Simulation summary

Bi₂Os₂O₇ pyrochlore was studied in r2SCAN, where its net magnetic moment equals 0.00 μB/atom.

Within r2SCAN+rVV10, tetragonal AgAl₃As₂Te₂ (P4̄m2, No. 115) (remark: or more) is found to have a hole mass in the heaviest direction of 50 mₑ.

Within r2SCAN, orthorhombic Cs₂PtC₂H (Imm2, No. 44) is found to have a formation energy of -0.07 eV/atom.

trigonal Gd₃N₂S (P3̄m1, No. 164) was studied in r2SCAN, where its computed band gap equals 0.00 eV.

Ca3MgO4 (Cmmm) was studied in r2SCAN, where its shear modulus equals 84 GPa and its Young's modulus equals 205 GPa.

The (010) surface of orthorhombic BeSiN2 (Pna21) was studied in G0W0@r2SCAN, with the vacuum from r2SCAN, where its electron affinity by G0W0 equals 1.01 eV.

monoclinic Mg₂Te₃O₈ (C2/c, No. 15) was studied in HSE06, where its formation energy equals -1.61 eV/atom.

CeTh2B6C3 (R-3m) was studied in r2SCAN, where its bulk modulus equals 168 GPa.

the tetragonal Ti₂CuGa (212) surface (P4/mmm, No. 123) was studied in r2SCAN, where its surface energy equals 2.02 J/m2.

Within r2SCAN, tetragonal CdGa₄As₄S (I4̄, No. 82) is found to have a volume of 23.3 Å³/atom.

ZrNb2Fe9 (P3m1) was studied in r2SCAN, where its net magnetic moment equals 1.69 μB/atom.

tetragonal SnGe₃ (P4̄m2, No. 115) was studied in r2SCAN+rVV10, where its shear modulus equals 43 GPa and its Young's modulus equals 105 GPa.

Within the study of a defect (r2SCAN, against HSE06's band edges), C in an interstitial position in trigonal Ca₃Mg₂Cu₂P₄ (P3̄m1, No. 164) is found to have a defect's formation energy in mid-gap, under the growth that favours it of 3.32 eV and an interstitial's formation energy in mid-gap, from its element of 3.32 eV.

Within derived from HSE06, and from the study of self-trapping (r2SCAN, with the carrier's self-interaction removed), with any spin-orbit correction, cubic BaSr₇Ti₈O₂₄ (Pm3̄m, No. 221) is found to have a computed band gap, with any spin-orbit shift, less the depth of the self-trapped hole's level of 2.37 eV.

Within RPBE, the Li₂WO₄-IV (100) surface (remark: relaxed again to a volume 9% larger than its try's) is found to have an adsorption energy of H by RPBE of 1.16 eV.

the cubic Zr₃In₂N (210) surface (P4₁32, No. 213) was studied in r2SCAN, where its surface energy equals 1.48 J/m2.

Within vdW-DF3-opt2, rhombohedral Sn₂Te₃ (R3̄m, No. 166) is found to have a net magnetic moment of 0.00 μB/atom.

Within r2SCAN, MgAg7Zn4 (Cmmm) is found to have a density of 8.89 g/cm³, an energy above competing phases of 20 meV/atom, a cohesive energy of 2.36 eV/atom and a states at Fermi level of 0.24 per eV per atom.

Within HSE06, tetragonal Sr₃Nb₂O₇ (I4/mmm, No. 139) is found to have a computed band gap of 0.00 eV.

CdZn4Te5 (I-4) was studied in DD-RSH-CAM with spin-orbit coupling, where its computed excess of the least direct gap over the band gap by DD-RSH-CAM equals 0.00 eV.

N in an interstitial position in tetragonal Pd₅Cd₂Tl (I4/mmm, No. 139) was studied in r2SCAN, where its binding energy of one added N atom equals -2.71 eV, its volume that one added N atom takes up equals 10.9 Å³ and its change of the cell's net moment with one N atom added equals 0.00 μB.

tetragonal Ba₈Sr₈HfTi₁₅O₄₈ (I4mm, No. 107) was studied in r2SCANh, where its computed band gap equals 3.14 eV.

Within the study of adsorption in BEEF-vdW (on RPBE's structures), the tetragonal Pt₃CuZn₄ (114) surface (I4/mmm, No. 139) (slab: large) is found to have a spread of the adsorption energy of H over BEEF-vdW's ensemble of 0.11 eV, a spread of the adsorption energy of S over BEEF-vdW's ensemble of 0.20 eV and a spread of the adsorption energy of H less that of S over BEEF-vdW's ensemble of 0.20 eV.

orthorhombic Pt₅Ga₃ (Cmmm, No. 65) was studied in r2SCAN, where its net magnetic moment equals 0.00 μB/atom.

Within r2SCAN, tetragonal ZnRuO₄ (I4̄, No. 82) is found to have a formation energy of -0.97 eV/atom.

Within r2SCAN, rhombohedral Zr₃NbC₄ (R3̄m, No. 166) is found to have a net magnetic moment of 0.00 μB/atom.

cubic W₃Al (Pm3̄n, No. 223) was studied in r2SCAN, where its density equals 15.66 g/cm³, its energy above competing phases equals -13 meV/atom, its cohesive energy equals 6.97 eV/atom and its states at Fermi level equals 0.39 per eV per atom.

the mitrofanovite Pt₃Te₄ (0001) surface was studied in RPBE, where its adsorption energy of OH by RPBE equals 1.01 eV, its adsorption energy of OOH by RPBE equals 4.30 eV and its adsorption energy of OH less that of OOH by RPBE equals -3.295 eV.

When ErBi2O4I (P4/mmm) is measured, the volume is 18.07 Å³/atom (diffraction). tetragonal ErBi₂O₄I (P4/mmm, No. 123) was studied in r2SCAN, where its volume equals 18.3 Å³/atom.

Within r2SCAN, Cu2ZrTe3 (C2/m) is found to have a shear modulus of 24 GPa and a Young's modulus of 60 GPa.

triclinic Be₇NiAl₈Si₈N₂₄ (P1, No. 1) was studied in r2SCAN (remark: the magnetic order is undecided), where its largest atomic moment equals 1.45 μB, its magnetisation equals 0.05 T and its lead of parallel spins over the best other order equals 0.0 meV per magnetic atom.

the hexagonal Sc₂Fe₃Ru (101̄1) surface (P6₃/mmc, No. 194) was studied in r2SCAN+rVV10, where its surface energy equals 2.42 J/m2.